formula	space group	system	lab value	functional	remark	result
Pb₂ZrHfO₆	No. 160	+1.6% strain along the [0001] axis, no transverse cell relaxation	-	r²SCAN	-	hole mass (harmonic mean over directions) 0.927 m_e; energy relative to the unstrained cell 2.012 meV/atom; uniaxial stress, positive in tension 3.150 GPa
cubic lanthanum aluminate	No. 221	(111) biaxial strain, ε = -2%	-	PBE+D4	-	energy relative to the unstrained cell 13.62 meV/atom; mean in-plane stress, positive in tension -10.10 GPa
GeSiO₄	No. 5	(001) biaxial strain, ε = +4.5%	-	r²SCAN	-	calculated band gap 4.77 eV
In2S3	R-3c	+2.4% biaxial strain in the (0001) plane	-	MACE-MPA-0 (machine-learned potential)	-	energy relative to the unstrained cell 10.86 meV/atom; mean in-plane stress, positive in tension 3.095 GPa
Nb₃AlC₂	No. 194	-	-	PET-OMAD-S (machine-learned potential)	-	energy of formation -0.60 eV per atom
A15 Nb3Pt	Pm-3n	-3% biaxial strain in the (111) plane	-	PBEsol	-	density of states within about 0.2 eV of the Fermi level 1.088 states/eV per atom; energy relative to the unstrained cell 28.12 meV/atom; mean in-plane stress, positive in tension -9.123 GPa
FePtNi6	P4/mmm	-	-	PBEsol	-	density of states within about 0.2 eV of the Fermi level 1.230 states/eV per atom; spin polarisation near the Fermi level -62.02 %; shear modulus (Hill average) 104.1 GPa; Young's modulus (Hill average) 271.8 GPa; elastic constant C11 319.9 GPa; elastic constant C12 191.9 GPa
PdCoSi	No. 189	-	-	LDA	-	density of states within about 0.2 eV of the Fermi level 0.839 states/eV per atom
Mo₂S₃Se	-	two-dimensional structure, ε_biax = +1% in plane	-	HSE06@PBE	doubtful	ionization potential 5.70 eV
K₂Sn₂Se₅	No. 15	(010) biaxial strain, ε = -1%	-	PBE0@PBE	-	calculated band gap 2.30 eV
MnGaS₂I	No. 10	-	-	PBEsol	-	energy of formation -0.33 eV per atom
GaAl₄Sb₅	No. 44	(010) biaxial strain, ε = -2.25%	-	PBEsol	-	lattice constant a 4.262 Å; lattice constant b 22.12 Å; lattice constant c 6.012 Å; density 4.608 g/cm³; mean distance to the nearest neighbour 2.630 Å; shortest distance from Al to its first shell of neighbours 2.632 Å
CuHg3S4	Pmm2	-	-	PET-OMAD-S (machine-learned potential)	-	volume 22.7 Å³ per atom
CoPt₂PdSi₄	No. 6	-	-	r²SCAN	-	density of states within about 0.2 eV of the Fermi level 0.279 states/eV per atom
Ba₂Nb₂O₇	No. 36	using the Sr₂Nb₂O₇ cell parameters	-	SCAN	-	calculated band gap 2.80 eV
CsTlF₃	No. 221	-	-	PBE	-	density of states within about 0.2 eV of the Fermi level 0.197 states/eV per atom; shear modulus (Hill average) 15.66 GPa; Young's modulus (Hill average) 41.76 GPa; elastic constant C11 71.67 GPa; elastic constant C12 26.77 GPa; elastic constant C44 12.27 GPa
rock-salt hafnium carbide	-	-	-	r²SCAN	-	volume 12.4 Å³ per atom
CdSnGe₂O₇	No. 5	-	-	LAK	-	mean electron mass 0.28 electron masses
BaCa₂Co₆O₁₂	No. 174	-	-	PBE+U	-	lattice constant a 9.224 Å; lattice constant c 3.167 Å
trigonal selenium	-	-	band gap 1.8 eV (grey (trigonal))	PBEsol	-	calculated band gap 0.95 eV
Pd (palladium)	No. 225	-	volume 14.75 Å³/atom (diffraction)	optB88-vdW	-	volume 15.5 Å³ per atom
3C-SiC	F-43m	-	-	PW91	doubtful: it includes the strain energy of another functional's geometry	energy relative to the Cm structure -628.5 meV/atom
LiDyPCl	R3m	-	-	r2SCAN+D3(BJ)	doubtful: it includes the strain energy of another functional's geometry	energy of formation -1.66 eV per atom
CoFePt₆	No. 139	-	-	MACE-MPA-0 (machine-learned potential)	-	bulk modulus 250 GPa